ilmenite-type CdO$_3$Sn / GGA-PBEsol / volume: 12.9 Å³/atom
L11 PdPt / EAM (force field) / volume: 14.7 Å³/atom
CaMgFeH6 (space group F-43m), +1.5% biaxial strain in the (110) plane / GGA-PBEsol / volume: 8.3 Å³/atom
CrO$_6$Sr$_4$ (space group C2/c) / PBE+U / volume: 15.0 Å³/atom
MAX-phase CGaMo$_2$, ε_[1$\bar{1}$00] = -1.6%, uniaxial / GGA-PBEsol / volume: 12.9 Å³/atom
O$_2$Ti-II (space group Pbcn), -1% isotropic strain within the (001) plane / Buckingham (force field) / volume: 9.9 Å³/atom; vs experimental value: unstrained O2Ti (P42/mnm): volume = 10.41 Å³/atom (diffraction)
AlN$_2$Sc (space group P3m1), under 5 GPa pressure / GGA-PBE / volume: 12.2 Å³/atom
Hf$_2$Ni (space group Fm$\bar{3}$m) / LDA / volume: 18.6 Å³/atom; vs experimental value: Hf2Ni (I4/mcm): volume = 17.95 Å³/atom (diffraction)
GeSn (space group F$\bar{4}$3m) / PET-OMAD-S (machine-learned potential) / volume: 28.5 Å³/atom
AlInO3 (space group R-3c) / GGA-PBE / volume: 10.3 Å³/atom
SSeSn$_2$ (space group R$\bar{3}$m) / GGA-PBEsol / volume: 25.0 Å³/atom
CaO$_3$Zr (space group Pnma) / GGA-PBEsol / volume: 13.7 Å³/atom; vs experimental value: volume = 12.87 Å³/atom (diffraction)
EuCu2GeS4 (space group P3121) / PBE+U / volume: 21.1 Å³/atom
Se$_2$Zr (space group P$\bar{3}$m1) / PBE+D3(BJ) / volume: 24.2 Å³/atom
HoCo2Ge (space group Pnma, no. 62) / GGA-PBE / volume: 15.6 Å³/atom
rock-salt ZnO (space group Fm-3m) / GGA-PBEsol / volume: 9.7 Å³/atom; vs experimental value: ZnO (P63mc): volume = 11.80 Å³/atom (diffraction)